Calculated properties

In(SH)S (space group Pmn21) by r2SCAN+rVV10 -> mean atomic volume 21 Å3/atom
NdMnO3 (space group Pnma) by r2SCAN+U -> mean atomic volume 12 Å3/atom; vs observed: volume 11.95 Å³/atom (diffraction)
Ho3Co2Ge4 (space group C2/m) by DFT-r2SCAN -> mean atomic volume 18 Å3/atom
TiRh4In3 (space group I4/mmm) by DFT-r2SCAN -> mean atomic volume 16 Å3/atom
ThFe4Co (space group P-6m2) by DFT-r2SCAN -> mean atomic volume 15 Å3/atom
Ru2VSi (space group Fm-3m) by DFT-r2SCAN -> mean atomic volume 13 Å3/atom
Co10AlB3 (space group Fm-3m) by DFT-r2SCAN -> mean atomic volume 10 Å3/atom
Ta2S (space group Pbcm) by DFT-r2SCAN -> mean atomic volume 18 Å3/atom; vs observed: volume 17.35 Å³/atom (diffraction)
Li2Ba4Cd3P6 (space group Cmcm) by DFT-r2SCAN -> mean atomic volume 25 Å3/atom
K4TeO5 (space group I4) by DFT-r2SCAN -> mean atomic volume 18 Å3/atom
Li24CrNb7O28 (space group P1) by DFT-r2SCAN -> mean atomic volume 10 Å3/atom
V8Tc (space group I4/mmm) by DFT-r2SCAN -> mean atomic volume 13 Å3/atom
NiGa35N36 (space group P3m1) by DFT-r2SCAN -> mean atomic volume 11 Å3/atom
Li2TcCl6 (space group R-3) by r2SCAN+rVV10 -> mean atomic volume 21 Å3/atom
Nb3AsTe3 (space group P63/m) by r2SCAN+rVV10 -> mean atomic volume 24 Å3/atom
Ca2RhZn3 (space group R-3m) by DFT-r2SCAN -> mean atomic volume 19 Å3/atom
Zn8P8TeSe8S15 (space group P1) by r2SCAN+D4 -> mean atomic volume 22 Å3/atom
Sr2Pt2Cd (space group Immm) by DFT-r2SCAN -> mean atomic volume 25 Å3/atom; vs observed: volume 24.86 Å³/atom (293 K, diffraction)
LiSc2Au3 (space group P4/mmm) by DFT-r2SCAN -> mean atomic volume 18 Å3/atom
WRu3 (space group P63/mmc) by DFT-r2SCAN -> mean atomic volume 14 Å3/atom
Nb5Se2S2 (space group C2/m) by r2SCAN+rVV10 -> mean atomic volume 18 Å3/atom
NdSbSe (space group P4/nmm) by r2SCAN+rVV10 -> mean atomic volume 27 Å3/atom
Ti(CO3)2 (space group P21/c) by HSEsol -> mean atomic volume 12 Å3/atom
cubic perovskite LaCuO3 by r2SCAN+U -> mean atomic volume 11 Å3/atom; vs observed: LaCuO3 (P4/mmm): volume 11.59 Å³/atom (diffraction)